M-type TaYO<sub>4</sub> | SevenNet-l3i5+D3(BJ) (machine-learned potential) | ΔH<sub>f</sub>: -3.31 eV atom⁻¹ [observed: formation enthalpy = -2067 kJ/mol (powder, 298 K, oxide melt solution calorimetry)]
AlGa<sub>5</sub>N<sub>4</sub>P<sub>2</sub> (P3m1, no. 156) | PET-MAD-S 1.6 (machine-learned potential) | average volume per atom: 13.8 Å³/atom
MgZn2-type Ru<sub>2</sub>Sc | DFT-r2SCAN | ΔH<sub>f</sub>: -0.42 eV atom⁻¹
Sn2SSeTe2 (#156) | LAK | density of states within about 0.2 eV of the Fermi energy: 0.489 states/eV per atom
ZnMgO<sub>2</sub> (R-3m, no. 166), under biaxial strain of +2.25% in the (0001) plane | rigid-ion Morse (force field) | average volume per atom: 9.6 Å³/atom
MnFePtNi5 (Imma) | PET-OMat-S (machine-learned potential) | average volume per atom: 11.9 Å³/atom
GeSi<sub>3</sub> (Pmn2<sub>1</sub>, no. 31) | MACE-MPA-0 (machine-learned potential) (remark: without LO-TO splitting) | highest phonon wavenumber at q = 0 (without LO–TO splitting): 404 cm-1 [observed: Si0.75Ge0.25 (diamond-type random alloy, Fd-3m): highest zone-centre phonon = 502 cm⁻¹ (film, 300 K, Raman scattering)]
In<sub>4</sub>O<sub>3</sub> (P2<sub>1</sub>/m, no. 11) | r²SCAN+rVV10 (remark: doubtful: it includes the strain energy of another functional's geometry) | ΔH<sub>f</sub>: -1.18 eV atom⁻¹
CoH (Fm-3m, no. 225) | DFT-r2SCAN | average volume per atom: 6.3 Å³/atom
SnGeO<sub>4</sub> (Cmmm, no. 65), strained +1.5% in shear between [100] and [001] | DFT-PBE (remark: without LO-TO splitting) | highest phonon wavenumber at q = 0 (without LO–TO splitting): 727 cm-1
filled skutterudite EuOs$_{4}$Sb$_{12}$, uniaxial [111] strain of +2% | DFT-PBE | average volume per atom: 24.9 Å³/atom
HgCdSSe (R3m, no. 160), under uniaxial strain of -1.5% in the [0001] direction | DFT-PBEsol (remark: without LO-TO splitting) | highest phonon wavenumber at q = 0 (without LO–TO splitting): 262 cm-1
SnAuGd (F-43m, no. 216), at the lattice parameters of ScAuSn | DFT-HSE06 | largest local spin magnetic moment μ<sub>spin</sub>: 6.890 Bohr magnetons
BaSe<sub>3</sub> (P-42<sub>1</sub>m, no. 113), under uniaxial strain of +1.5% in the [100] direction | DFT-PBEsol | lowest ω<sub>opt</sub>(Γ) (< 0 if imaginary): 57.08 cm-1
Ca2TiVO6 (P4/mmm), at 4.5 GPa | DFT-PBEsol (remark: doubtful) | largest local spin magnetic moment μ<sub>spin</sub>: 0.284 Bohr magnetons
Sr2HfSnO6 (I4/m), -2% biaxial strain in the (001) plane | RPBE | calculated minimum direct energy gap: 4.681 eV
Hg4Sb (R-3m), at 3 GPa | DFT-PBEsol | calculated band gap: 0.00 eV
InFe<sub>2</sub> (Cmmm, no. 65) | DFT-PBE (remark: not the ground state) | magnetic moment per atom: 0.00 μ_B/atom
Ga<sub>4</sub>TeSe<sub>2</sub>S (P3m1, no. 156), 25% unlike-species pairs, P3m1 ordering | PBE+D3(BJ) | lattice parameter a: 3.819 Å | c-axis length: 15.87 Å | density ρ: 4.942 g cm⁻³ | ⟨d<sub>NN</sub>⟩: 2.474 Å
NbLaO<sub>4</sub> (Cmmm, no. 65) | DFT-PBE | ΔH<sub>f</sub>: -2.94 eV atom⁻¹
β-MnO<sub>2</sub> (P4<sub>2</sub>/mnm, no. 136), under uniaxial strain of +2.25% in the [110] direction | DFT-PBEsol | mean lateral strain ε<sub>lat</sub>: -0.343 %
MnI<sub>2</sub>, ultrathin sheet | DFT-HSE06 | largest local spin magnetic moment μ<sub>spin</sub>: 4.510 Bohr magnetons
PdNi3Si4 (Pm) | DFT-PBEsol | density ρ: 6.546 g cm⁻³ | ⟨d<sub>NN</sub>⟩: 2.297 Å | lattice parameter a: 5.241 Å | b-axis length: 3.359 Å | c-axis length: 5.689 Å | β (conventional cell): 90.28 degrees
rutile-type MnF<sub>2</sub> | DFT-r2SCAN | modulus of rigidity (Hill average): 29.37 GPa | Young's modulus (Voigt–Reuss–Hill average): 80.30 GPa | largest local spin magnetic moment μ<sub>spin</sub>: 4.603 Bohr magnetons | ν<sub>VRH</sub>: 0.367 | aggregate compressional wave velocity V<sub>P</sub>: 5.938 km s⁻¹ [observed: shear modulus = 30 GPa (single crystal, Voigt-Reuss-Hill average of measured single-crystal constants), ordered moment = 5 μB (rutile, for Mn), Poisson's ratio = 0.343 (rutile, 298 K, Hill average from single-crystal elastic constants, resonance), longitudinal speed of sound = 5.779 km/s (rutile, 300 K, Hill average of single-crystal constants, pulse ultrasonic)]
hexagonal diamond Si | DFT-PBE | lattice parameter a: 3.851 Å | c-axis length: 6.363 Å | density ρ: 2.283 g cm⁻³ | ⟨d<sub>NN</sub>⟩: 2.363 Å | shortest Si–X distance (X any atom): 2.363 Å [observed: a = 3.8, c = 6.28 Å (δ, hP4, metastable, decompressed from β-Si); Si (cubic, Fd-3m): density = 2.33 g/cm³ (298 K)]
GaS (R-3m, no. 166), (0001)-plane biaxial strain: +2.4%, cell clamped out of plane | SevenNet-0+D3(BJ) (machine-learned potential) (remark: without LO-TO splitting) | highest phonon wavenumber at q = 0 (without LO–TO splitting): 321 cm-1 [observed: GaS (3R rhombohedral R-3m): highest zone-centre phonon = 362 cm⁻¹ (film, Raman)]
rock-salt CsCl (Fm-3m) | DFT-PBEsol | average volume per atom: 41.0 Å³/atom [observed: volume = 43.24 Å³/atom (diffraction)]
Co<sub>6</sub>NbTa (P4/mmm, no. 123), under biaxial strain of +1.2% in the (100) plane | SevenNet-0 (machine-learned potential) | strain energy: 1.892 meV/atom | direction-averaged in-plane stress σ<sub>ip</sub> (positive for tension): 1.997 GPa
rock-salt LaN (Fm-3m) | SCAN | calculated band gap: 0.19 eV
Hg<sub>2</sub>Cd<sub>2</sub>STe<sub>3</sub> (Pm, no. 6), under biaxial strain of +2.4% in the (100) plane | Stillinger-Weber (force field) | average volume per atom: 32.0 Å³/atom
Ni<sub>2</sub>CoFe (F-43m, no. 216) | DFT-PBEsol | magnetic moment per atom: 1.41 μ_B/atom
Ag<sub>2</sub>S (Fm-3m, no. 225) | PET-OMat-S (machine-learned potential) | lowest ω<sub>opt</sub>(Γ) (< 0 if imaginary): -86.63 cm-1